DFT results

| Crystal | Symmetry | measured | Theory | Remark | Formation energy per atom [eV atom⁻¹] |
|---|---|---|---|---|---|
| Sc2Ba2P2N | I4/mmm | - | SevenNet-l3i5 (machine-learned potential) | - | -1.4 |
| AlGa2BAs4 | I-42m | - | r2SCAN+SOC | doubtful: it includes the strain energy of another functional's geometry | -0.3 |
| NbTa5N6 | Imm2 | - | DFT (PBEsol) | - | -1.3 |
| Al2GaZnMg | I4mm | - | PET-OMAD-S (machine-learned potential) | - | 0.0 |
| GaIn2Ag3Te6 | C2 | - | r2SCAN+D3(BJ)-ATM | - | -0.3 |
| SnInAs | F-43m | - | MS-B86bl | - | 0.2 |
| PbZnAg2S2Te2 | Fmm2 | - | HSE06 hybrid DFT | - | -0.3 |
| Y2CN2O2 | P63/mmc | - | DFT (PBEsol) | - | -2.3 |
| KCs2OCl | P4/mmm | - | r2SCAN meta-GGA | - | -1.5 |
| Cu2RhAu | P4/mmm | - | r2SCAN meta-GGA | - | 0.0 |
| Fe2SrBaS6 | Fm-3m | - | WC | doubtful: it includes the strain energy of another functional's geometry | -0.9 |
| Zr2CB | P4mm | - | SCAN | doubtful: it includes the strain energy of another functional's geometry | -0.7 |
| TaNaO3 | R-3 | TaNaO3 (orthorhombic perovskite, Pnma): formation enthalpy = -1378 kJ/mol (powder, 298 K, oxide melt solution calorimetry with thermochemical cycle) | r2SCAN meta-GGA | - | -2.9 |
| VTiN | P3m1 | - | r2SCAN+SOC | - | -1.3 |
| CuRuP | F-43m | - | DFT-LDA | - | -0.3 |
| TaYB4 | P6/mmm | - | DFT (PBEsol) | - | -0.8 |